Simulation summary

alpha-MgH2(001) surface, 18.0 Å film by PBEsol+D3(BJ) (remark: doubtful: it includes the strain energy of another functional's geometry) => surface energy σ 1.02 J m-2
Hf, (11-20)-cut slab, about 10 Å thick by GGA-PBEsol (remark: doubtful) => N(E) within ~0.2 eV of E_F 0.803 states/eV per atom
C1 N3 Ti4 (R-3m), neutral Ti vacancy (next to 3 C and 3 N), 32-atom cell by optB88-vdW => N(E) within ~0.4 eV of E_F 0.319 states/eV per atom
Hf1 O4 Zr1 (Pmn21) by r²SCAN => unit-cell edge length a 3.233 Å, lattice parameter b 9.691 Å, lattice parameter c 4.842 Å
In2PO5 (P-1) by GGA-PBE => bulk elastic modulus 81 GPa
Ag1 Br2 Cu1 (P-4m2) by GGA-PBEsol => bulk elastic modulus 44 GPa
Sc3B2Al3N8 (Pm) by r²SCAN => reciprocal of the direction-averaged inverse hole effective mass 1.392 m_0
Au3 Cu1 In2 (P4mm) by GGA-PBEsol => formation energy -0.11 eV/atom
Al1 Ni1(11-20) surface (R-3m), 6.8 Å film by r²SCAN => N(E) within ~0.2 eV of E_F 0.622 states/eV per atom
Bi2 Mn1 Te4 (R-3m), two-dimensional structure, 2 layers by r²SCAN => ionization potential 4.71 eV
Mg1 Te4 Y2 (P-6m2), neutral antisite Y on the Mg sublattice, 28-atom cell, from the pure elements by GGA-PBEsol (remark: doubtful: it includes the strain energy of another functional's geometry) => E_form -0.66 eV
As1 B2 Sb1 (P-4m2) by GGA-PBE => unit-cell edge length a 3.568 Å, lattice parameter c 5.069 Å
Au1 Ga1 Te2 (P3m1), neutral Ga interstitial, 36-atom cell by GGA-PBE => N(E) within ~0.4 eV of E_F 0.304 states/eV per atom
Bi2 Ge1 O5 (Cmc21) by HSE => theoretical max. energy gap near E_F 3.760 eV, theoretical E_LUMO − E_HOMO 3.760 eV [lab value: Bi2 Ge1 O5 (orthorhombic, Cmc21): optical gap 3.35 eV (powder, nanostructure, from absorption edge near 370 nm, nanosheet microflowers, UV-vis diffuse reflectance)]
Cd1 Mg1 (P3m1), neutral Cd vacancy (site 1 of 3), 24-atom cell, Mg-rich by GGA-PBE (remark: doubtful) => E_form 0.46 eV
Ga1 In1 S3(11-20) surface (R3c), 6.4 Å film by GGA-PBEsol => theoretical electronic band gap 1.10 eV [lab value: bulk Ga1 In1 S3 (P61): band gap 2.73 eV (imaging spectroscopic ellipsometry)]
Br2 Cr1 (C2/m), two-dimensional structure, 4 layers by r2SCAN+rVV10 (remark: not the ground state) => total magnetic moment per atom 1.33 Bohr magnetons per atom
LiNbO3-type LiTaO3, Hf substitutional on Ta, 25% Hf by BLYP => net μ_spin per cell 1 Bohr magnetons, maximum atom-resolved spin moment 0.236 Bohr magnetons
As1 Ca1 Te3 (R-3), two-dimensional structure, 3 layers by PBE+D3(BJ) => ionization potential 5.42 eV
epsilon-TiH2(101) surface (I4/mmm), 12.6 Å film by GGA-PBE (remark: doubtful: it includes the strain energy of another functional's geometry) => surface energy σ 1.23 J m-2
Ge1 O4 Sn1 (Pmmm) by LDA (remark: doubtful: it includes the strain energy of another functional's geometry) => formation energy -1.94 eV/atom
Al1 In1 N2 (Pna21) by PBE+D3 (remark: doubtful: it includes the strain energy of another functional's geometry) => formation energy -0.74 eV/atom
Al3 Ga2 Sb5(010) surface (Cm), 4.4 Å film by PBE+D3(BJ) => E_vac − E_CBM 3.84 eV
Al2 N3 Sc1 (P-3m1), neutral H at an interstitial site, 36-atom cell by GGA-PBE => largest host-atom relaxation distance 0.075 Å